Simulation summary

MgMnBi (P21/m) / r2SCAN / energy of formation: -0.12 eV/atom
AuPd₆Fe (112) surface (P4/mmm) / r2SCAN (remark: on (112), S next to Fe and Pd, H to Pd) / barrier to splitting adsorbed H2S in r2SCAN: 0.05 eV / transition-state energy for splitting H2S in r2SCAN: -0.712 eV
Ti₂MnMgO₆ (R3) / r2SCAN+U+rVV10 / shear modulus: 84 GPa / Young's modulus: 219 GPa
TaScO₄ (Cmmm) / G0W0 with spin-orbit coupling / calculated band gap: 4.58 eV
BaS2 (I4/mcm) / r2SCAN+rVV10 / volume: 27.3 Å³/atom; vs observed: BaS2 (C2/c): volume = 29.04 Å³/atom (diffraction)
Sn3GeO5 (P21) / the study of doping limits (r2SCAN, against HSE06's band edges) / p-type doping limit above the valence-band top: 0.37 eV
Pd₄Lu₃Si₄ (Immm), ISPIN = 1 / r2SCAN+rVV10 / energy of formation: -0.94 eV/atom
Lu₂Ba₃O₆ (001) surface (I4/mmm) / r2SCAN / ionization energy: 4.18 eV
CuHf (001) surface (P4/nmm) / RPBE (remark: on (001), nearest to Cu) / transition-state energy for splitting O2 in RPBE: -0.009 eV
Hf₅ScN₆ (131) surface (C2/m) / RPBE / adsorption energy of CO by RPBE: -0.71 eV
Cd4TeSeS2 (I-42m) / r2SCAN+rVV10 / bulk modulus: 55 GPa
SnNiHf half-Heusler / r2SCAN+rVV10 / shear modulus: 89 GPa / Young's modulus: 220 GPa; vs observed: shear modulus = 65.9 GPa (half-Heusler, isotropic polycrystal, printed as c44, RUS), Young's modulus = 161.1 GPa (half-Heusler, polycrystal, RUS)
BaCaSn (Pnma) / r2SCAN / volume: 38.1 Å³/atom
L12 ScIr3 (Pm-3m), (111) surface / RPA, on RPBE's structures / adsorption energy of CO in the RPA: -1.83 eV
PtZr₃C (010) surface (Cmcm) / r2SCAN+rVV10 / surface energy: 2.37 J/m2
VSr₂₃Ba₈O₃₂ (P4/mmm) / r2SCAN (remark: the magnetic order is undecided) / net moment: 0.05 μB/atom
SnAg₁₆Ge₇O₂₄ (11̄1) surface (P1) / r2SCAN / surface energy: 0.69 J/m2
Co₄LaB (P6/mmm) / r2SCAN / elongation of the equilibrium shape: 1.01 / flatness of the equilibrium shape: 1 / share of the equilibrium shape on its main form of face: 43 % / mean surface energy of the equilibrium shape: 1.73 J/m² / formation energy of a 5 nm particle: 0.075 eV per atom / sphericity of the equilibrium shape: 0.97
Zn₃TeSe₂ (Cc) / r2SCAN / density: 5.42 g/cm³ / energy above competing phases: 15 meV/atom / cohesive energy: 2.69 eV/atom
ScGa (Pm-3m), neutral Ga vacancy / r2SCAN / change of the net moment by a vacancy: 0.00 μB
delafossite CuInO2 (R-3m), neutral O vacancy / HSE06 / change of the net moment by a vacancy: 0.00 μB
Co2AlSi2 (P-3m1), dilute Mg solute / r2SCAN / heat of solution of Mg: 1.01 eV / heat of solution of Mg at saturation: 1.21 eV / change of volume by one atom of Mg: 3.1 Å³
Pd₅Hf (C2/m) / r2SCAN+rVV10 / bulk modulus: 197 GPa
Sc6As5Te (C2/m) / r2SCAN / bulk modulus: 88 GPa